Sc2Pt6B [Fm-3m, no. 225], with the lattice vectors of Sc2Ni6B; DFT (PBEsol); average DOS within approximately ±0.2 eV of the Fermi level 0.902 states/eV per atom
GaAl3P3As [Pm, no. 6]; PBEsol+SOC; calculated band gap E_g 1.17 eV
Cd6Zn4Se2TeS7 [Pm, no. 6]; r2SCAN meta-GGA; length of lattice vector a 7.063 Å; lattice parameter b 4.088 Å; length of lattice vector c 17.13 Å; crystallographic density D_x 4.899 g/cm^3; average nearest-neighbor distance 2.457 Å; conventional unit cell angle β 97.75 deg
Li2NiBr5 [Cm, no. 8]; vdW-DF-cx; net magnetic moment μ 0.00 Bohr magnetons per atom
Al5Sb3Te3 [Pmm2, no. 25], under biaxial strain of +1.5% in the (001) plane; HSE06 hybrid DFT; calculated direct band gap 1.542 eV; energy difference ΔE with respect to the unstrained lattice 2.980 meV atom⁻¹; mean in-plane stress σ_∥ (positive = tensile) 1.028 GPa
UCuSb [P63/mmc, no. 194]; MACE-MPA-0 (machine-learned potential) (remark: doubtful: the cell is unstable against strain in DFT); second-order elastic constant C44 55.84 GPa; Poisson's ratio (Hill) 0.362
ordered Ba0.2Sr0.8O [C2/m, no. 12]; PET-MAD-S 1.6 (machine-learned potential); bulk modulus B 87 GPa
CaAl2Te4 [I422, no. 97], under biaxial strain of +2% in the (110) plane; r2SCAN meta-GGA; CBM effective mass 0.31 mₑ
Pd3Fe [P63/mmc, no. 194]; r2SCAN meta-GGA; calculated band gap E_g 0.00 eV [observed: Pd3Fe (Pm-3m): band gap 0 eV (a metal, no gap)]
C42H24N16O2 [P-1]; rVV10; G_H 5.90 GPa; isotropic Young's modulus in the Voigt–Reuss–Hill (VRH) scheme 15.80 GPa; Poisson's ratio (Hill) 0.339
NbSn2S3Se3 [R3], at 2 GPa; rev-vdW-DF2; volume 23.1 Å³/atom
CoPt2Al2 [Imm2, no. 44]; PBEsol+DMFT; long-time d-shell moment in the paramagnet (maximum over sites) 0.302 μB; instantaneous d-shell moment (maximum over sites) 1.436 μB; quasiparticle mass enhancement factor m*/m_b 1.320
C8H6F3NO [P-1, no. 2]; r2SCAN+D3(BJ)-ATM; volume 9.8 Å³/atom [observed: volume 10.30 Å³/atom (150 K, diffraction)]
Ti3S5Te [P31m, no. 157]; HSE06+D3(BJ) (remark: doubtful); calculated band gap E_g 0.28 eV
Mo3Ru3Co2 [Pmm2, no. 25]; r2SCAN meta-GGA; average DOS within approximately ±0.2 eV of the Fermi level 1.085 states/eV per atom; spin polarisation near the Fermi level -12.58 %; max. atomic spin moment m_s 1.573 μB
Zr2CoSi2 [Immm, no. 71]; PET-OMat-S (machine-learned potential); bulk modulus B 149 GPa
LaFeO3 [R-3c, no. 167], moments alternating up-down-up-down; PBEsol+SOC (remark: doubtful); max. atomic spin moment m_s 1.796 μB [observed: LaFeO3 (orthorhombic perovskite, Pnma): ordered moment 4.6 μB (for Fe)]
V3SSe5 [Cm, no. 8]; r2SCAN+D3(BJ); crystallographic density D_x 5.388 g/cm^3; average nearest-neighbor distance 2.440 Å; length of lattice vector a 12.75 Å; lattice parameter b 3.303 Å; length of lattice vector c 9.915 Å; conventional unit cell angle β 121.1 deg
L21 TiRu2Ga; GAM; second-order elastic constant C44 130.5 GPa; Poisson's ratio (Hill) 0.272; speed of sound (longitudinal, polycrystalline) 6.103 km/s; transverse elastic wave velocity in the polycrystal 3.417 km/s; elastic Debye temperature θ_D 467.8 K
Pb2CdSnS4 [P4mm], +1.5% biaxial strain in the (001) plane; WC; energy difference ΔE with respect to the unstrained lattice 5.142 meV atom⁻¹; mean in-plane stress σ_∥ (positive = tensile) 2.214 GPa
BaSrAl4S8 [C222], +1% biaxial strain in the (100) plane; HSE06 hybrid DFT; calculated band gap E_g 4.90 eV
MgPd6Ga [P4/mmm]; PET-OMAD-S (machine-learned potential); second-order elastic constant C44 77.38 GPa; Poisson's ratio (Hill) 0.389
HfPt2Se3Te3 [P31m]; HSE06+D3(BJ); calculated direct band gap 0.990 eV
Ti4FeAu3 [P4/mmm, no. 123]; MACE-MPA-0 (machine-learned potential); volume 16.1 Å³/atom